Q: What does GGA-PBEsol give for Ga1 Ge1 H1 Sr1 [P3m1]?
A: The mh* (harmonic average over directions) is 0.192 m₀, the Hill shear modulus is 42.69 GPa, the Hill Young's modulus EH is 100.7 GPa, the C11 is 142.0 GPa and the C12 is 32.88 GPa.

Q: What does GGA-PBEsol give for RbLiS [P4/nmm]?
A: The incompressibility is 27 GPa.

Task: estimate the r²SCAN result for perovskite-type YRh₃B.
Answer: theoretical band gap 0.00 eV
Measurements on YRh3B (Pm-3m) find a band gap of 0 eV (a metal, no gap).

Q: What does PET-OMAD-S (machine-learned potential) give for Li2 O1 [Fm3̄m]?
A: The lattice thermal conductivity at 300 K, averaged over x, y and z is 17.88 W/mK and the average lattice thermal conductivity of the isotopically pure crystal at 300 K is 18.39 W/mK.

Q: What does PBE+D3(BJ) give for CdCl2-type CdBr2 [R-3m] (+4.5% uniaxial strain along [11-20], other dimensions held)?
A: The strain-induced change in total energy is 7.133 meV atom⁻¹ and the applied uniaxial stress (σ > 0 for tension) is 1.839 GPa.

Q: What does vdW-DF-C09 give for Co1 Ti3 [P4/mmm]?
A: The DOS within ~0.2 eV of EF is 1.237 states/eV per atom and the mean carrier speed at the Fermi energy is 2.236 10⁵ m/s.

Task: estimate the GGA-PBEsol result for rock-salt CaO [Fm-3m].
Answer: incompressibility 116 GPa
Experiment gives it a bulk modulus of 113 GPa (lime, 298 K).

Q: What does GGA-PBE give for Ga1 N1 (-1.5% biaxial strain in the (0001) plane)?
A: The theoretical direct band gap is 1.998 eV.
In the lab, unstrained Ga1 N1 (P63mc) shows a band gap of 3.45 eV (298 K, direct).

Task: estimate the revPBE result for Mo2 Nb1 Ta1 [Fm3̄m].
Answer: DOS within ~0.2 eV of EF 0.589 states/eV per atom

Task: estimate the PET-OMAD-S (machine-learned potential) result for CdZn3O4 [Cm].
Answer: Hill shear modulus 29.91 GPa, Hill Young's modulus EH 83.29 GPa, Voigt-Reuss-Hill Poisson ratio ν_VRH 0.392, vL (polycrystal) 5.283 km s⁻¹, transverse sound velocity vt of the polycrystalline aggregate 2.225 km s⁻¹ and elastic Debye temperature θD 320.2 K

Q: What does GW (G0W0 from PBE) give for Ge1 Si3 [P3m1] (-3% biaxial strain in the (0001) plane, other dimensions held)?
A: The theoretical band gap is 0.80 eV.

Q: What does GGA-PBE give for CsCl-type AuZn (+1% uniaxial strain along [111], other dimensions held)?
A: The minimum optical phonon frequency ω_min at the Γ point (imaginary modes negative) is 147.0 cm^-1.

Task: estimate the GGA-PBEsol result for InAlN2 [P3m1] (-1.6% biaxial strain in the (0001) plane).
Answer: Hill shear modulus 76.31 GPa, Hill Young's modulus EH 200.1 GPa, C11 282.1 GPa, C12 124.9 GPa and C13 102.9 GPa

Task: estimate the AM05 result for C1 Nb1 Ti1 [P3m1].
Answer: volume 13.3 A^3/atom

Q: What does GGA-PBE give for γ-VH₂ [Fm3̄m]?
A: The heat of formation is -0.21 eV per atom.

Q: What does r²SCAN give for CsCl-type RuGa?
A: The C44 is 123.8 GPa, the orientationally averaged unscreened plasma frequency is 7.587 eV, the direction-averaged resistivity scaling figure of merit (ρ0λ) is 5.849 10⁻¹⁶ Ω m², the Voigt-Reuss-Hill Poisson ratio ν_VRH is 0.300, the vL (polycrystal) is 5.897 km s⁻¹ and the transverse sound velocity vt of the polycrystalline aggregate is 3.153 km s⁻¹.

Q: What does DFT-LDA give for Ca1 Sb2 Zn2 [P3̄m1] (-1% biaxial strain in the (0001) plane)?
A: The DOS within ~0.2 eV of EF is 0.024 states/eV per atom, the strain-induced change in total energy is 1.579 meV atom⁻¹ and the average in-plane stress (tensile positive) is -1.122 GPa.

Q: What does GGA-PBEsol give for N3 Nb1 Ta2 [P6̄m2]?
A: The incompressibility is 355 GPa.

Q: What does GGA-PBEsol give for cubic ZnS (at 12 GPa)?
A: The lattice parameter a is 5.149 Å, the theoretical density is 4.742 g/cc, the average distance from each atom to its closest neighbor is 2.229 Å, the shortest center-to-vertex distance in the Zn coordination polyhedron is 2.229 Å, the longest center-to-vertex distance in the Zn coordination polyhedron is 2.229 Å and the ΔV/V0 is -10.92 %.
When ZnS (cubic (c-ZnS), F-43m) at ambient pressure is measured, a = 5.41 Å. When ZnS (α, cubic, F-43m) at ambient pressure is measured, the density is 4.09 g/cm³ (293 K).

Q: What does GGA-PBEsol give for strontiofluorite (SrF₂) (-1.5% biaxial strain in the (110) plane)?
A: The mh* (harmonic average over directions) is 2.046 m₀, the strain-induced change in total energy is 3.404 meV atom⁻¹ and the average in-plane stress (tensile positive) is -1.997 GPa.

Task: estimate the PBE0@PBE result for Na3As-type Na₃Sb (+2% biaxial strain in the (0001) plane, other dimensions held).
Answer: theoretical band gap 1.51 eV
When Na3Sb (hexagonal, P63/mmc) is measured, the band gap is 1.1 eV (n-type photocathode).

Q: What does GGA-PBEsol give for Ba1 Mg2 Sb2 [P3̄m1]?
A: The C33 is 68.15 GPa, the C44 is 29.10 GPa, the Voigt-Reuss-Hill Poisson ratio ν_VRH is 0.232, the vL (polycrystal) is 4.052 km s⁻¹, the transverse sound velocity vt of the polycrystalline aggregate is 2.392 km s⁻¹ and the elastic Debye temperature θD is 249.5 K.

Q: What does AM05 give for Hg1 S3 Zn2 [P3m1]?
A: The theoretical direct band gap is 0.836 eV.

Task: estimate the GGA-PBEsol result for 4H diamond (C) [P63/mmc].
Answer: volume 5.6 A^3/atom
In the lab, C (Fd-3m) shows a volume of 5.67 Å³/atom (323 K, diffraction).